With PBE, we obtain for BiNbSe4 in P-6m2 (-3.6% biaxial strain in the (0001) plane) an electronic density of states near the Fermi level (within about 0.2 eV) of 0.833 states/eV per atom.
With r2SCAN, we obtain for GaScBN3 in P3m1, trigonal a harmonic mean of the directional hole effective masses of 0.698 m_e.
With PBEsol, we obtain for rutile ZnF2 in P42/mnm (-3% uniaxial strain along [001]) a calculated E_g^dir of 3.496 eV. Measurements on unstrained ZnF2 (P42/mnm) find a band gap of 7.0 eV.
With AM05, we obtain for PtCuAl2 in P-3m1, trigonal a formation energy per atom of -0.4 eV per atom.
Calculations on wurtzite aluminum arsenide (under biaxial strain of -3% in the (0001) plane) with GW (G0W0 from LDA) yield a calculated E_g^dir of 2.659 eV. Experimentally, unstrained AlAs (F-43m) has a smallest direct gap of 3.02 eV (at room temperature).
Calculations on indium monotelluride in R3m, rhombohedral with LDA yield a calculated bandgap energy of 0.2 eV. Experiment gives InTe (I4/mcm) a band gap of 0.22 eV (polycrystal, optical absorption).
With PET-OMat-S (machine-learned potential), we obtain for ThCoZn4 in Cmcm a formation energy per atom of -0.2 eV per atom.
With r2SCAN, we obtain for ordered Sn0.5Si0.5O2 in P2, monoclinic (ε_[010] = +2%, uniaxial) an electron effective mass of 0.49 m_e.
With PBEsol, we obtain for TiSiO4 in Cmmm a calculated E_g^dir of 1.046 eV.
Calculations on a 2D sheet of indium monoselenide (biaxial in-plane strain ε = -0.75%) with PBE yield a valence band maximum below the vacuum level of 6.0 eV.
With GFN1-xTB (tight binding), we obtain for GeSi4C in Imm2 (+2% uniaxial strain along [001]) an electronic density of states near the Fermi level (within about 0.2 eV) of 0.045 states/eV per atom, a strain energy of 2.505 meV/atom and a σ_uniaxial (tensile > 0) of 2.082 GPa.
Calculations on GaBP2 in P3m1, trigonal with vdW-DF-C09 yield a volume of 16 Å³ per atom.
Calculations on Cu3Co in Fm-3m with PBEsol (remark: not the ground state) yield a total magnetic moment per atom of 0.3 Bohr magnetons per atom.
Calculations on wurtzite AlN in P63mc (+1.6% uniaxial strain along [11-20]) with PET-OMAD-S (machine-learned potential) yield a strain energy of 2.527 meV/atom and a σ_uniaxial (tensile > 0) of 4.729 GPa.
Calculations on ScCdInO4 in Imma, orthorhombic with LDA (remark: doubtful: it includes the strain energy of another functional's geometry) yield a formation energy per atom of -2.5 eV per atom.
With MACE-MPA-0 (machine-learned potential), we obtain for IrNi2Cu in I4/mmm a volume of 12 Å³ per atom.
Calculations on ordered In0.5Ga0.5N in P-4m2, tetragonal (under biaxial strain of -2% in the (001) plane) with r2SCAN yield a volume of 13 Å³ per atom.
With MACE-MPA-0+D3(BJ) (machine-learned potential), we obtain for ordered Al1.5Ga0.5O3 in R3, rhombohedral a formation energy per atom of -3.0 eV per atom.
With PET-OMat-S (machine-learned potential), we obtain for PbSi2C3 in P3m1, trigonal (at p = 6 GPa) a volume of 13 Å³ per atom.
With MACE-MPA-0 (machine-learned potential), we obtain for GeSi3O8 in Immm (+2.25% biaxial strain in the (001) plane, other dimensions held) a strain energy of 19.93 meV/atom and an average in-plane normal stress (+ tensile, − compressive) of 15.88 GPa.
With r²SCAN0, we obtain for SiGe in P3m1 (+1.5% biaxial strain in the (0001) plane) a calculated bandgap energy of 1.8 eV. Experiment gives Si0.5Ge0.5 (alloy, amorphous) an optical gap of 1.43 eV (film, hydrogenated a-Si,Ge:H, about 50 at.% Ge, magnetron sputtered, Tauc plot).
With PBEsol, we obtain for GeSi2N4 in Pm (+1.5% biaxial strain in the (001) plane) an a-axis lattice constant of 7.874 angstrom, a unit-cell edge length b of 3.011 angstrom, a c lattice constant of 7.723 angstrom, a ρ of 3.887 g cm⁻³, a mean nearest-neighbour (NN) spacing of 1.762 angstrom and a shortest center-to-vertex distance in the Ge coordination polyhedron of 1.809 angstrom.
With HSE06@PBE, we obtain for cubic tungsten trioxide (under biaxial strain of -0.75% in the (001) plane) a calculated bandgap energy of 2.2 eV. Experimentally, unstrained WO3 (P21/c) has a band gap of 2.7 eV (indirect).
Calculations on ordered W0.25Mo0.75Te2 in Pm, monoclinic with rev-vdW-DF2 yield a formation energy per atom of -0.2 eV per atom.
Calculations on YSc3AlN5 in Cm (+1% biaxial strain in the (010) plane) with PBEsol yield an a-axis lattice constant of 10.05 angstrom, a unit-cell edge length b of 4.499 angstrom, a c lattice constant of 7.102 angstrom, a ρ of 4.636 g cm⁻³, a mean nearest-neighbour (NN) spacing of 2.154 angstrom and a shortest center-to-vertex distance in the N coordination polyhedron of 2.067 angstrom.
With mBJ, we obtain for Pb3HfZr2O9 in Cmmm, orthorhombic (remark: doubtful) an electron effective mass of 0.37 m_e.
With PBEsol, we obtain for lithium nitrate in R-3c, rhombohedral (ε_[11-20] = -0.5%, uniaxial) a min. optical phonon freq. at Γ (imag. as negative) of 132.1 cm⁻¹, a ⟨ε_∞⟩ of 2.717 and an orientationally averaged refractive index in the long-wavelength limit of 1.648. As measured, unstrained LiNO3 (R-3c) has a refractive index of 1.435 (at 589 nm, along c).
Calculations on Pb3HfNb2O9 in Cmmm, orthorhombic (under biaxial strain of +1% in the (100) plane) with PET-MAD-S 1.6 (machine-learned potential) yield a strain energy of 2.589 meV/atom and an average in-plane normal stress (+ tensile, − compressive) of 2.950 GPa.
With MACE-MPA-0 (machine-learned potential), we obtain for ZrVSiGe in Pmm2, orthorhombic (under biaxial strain of +1.2% in the (001) plane) (remark: doubtful: it relaxed to a cell whose proportions differ from the given one's by over 8%) a strain energy of 2.695 meV/atom and an average in-plane normal stress (+ tensile, − compressive) of 2.127 GPa.
Calculations on rutile titanium dioxide in P4_2/mnm, tetragonal (shear strain of +1.5% between the [100] and [001] directions) with rigid-ion Morse (force field) yield a strain energy of 0.992 meV/atom and a σ_shear of 2.022 GPa.
Calculations on Th2CeO6 in Immm, orthorhombic (ε_[001] = +0.8%, uniaxial) with r²SCANh yield a calculated E_g^dir of 3.041 eV.
With PET-MAD-S 1.6 (machine-learned potential), we obtain for a 2D sheet of carbon (in-plane uniaxial ε = +2%, ⊥ shortest lattice translation, other dimensions kept constant) (remark: without LO-TO splitting) an ω_max(Γ) of 1353 cm⁻¹.